LaCoPt2Al2 (Cccm) was studied in DFT-PBEsol, where its calculated band gap equals 0.00 eV. Ga2Se2Te (I41md, No. 109) (-2% uniaxial strain along [001]) was studied in PET-OMAD-S (machine-learned potential), where its cell volume per atom equals 27.8 Å3/atom. In experiments on unstrained Ga2Se2Te (I41md), the volume is 28.26 Å³/atom (diffraction).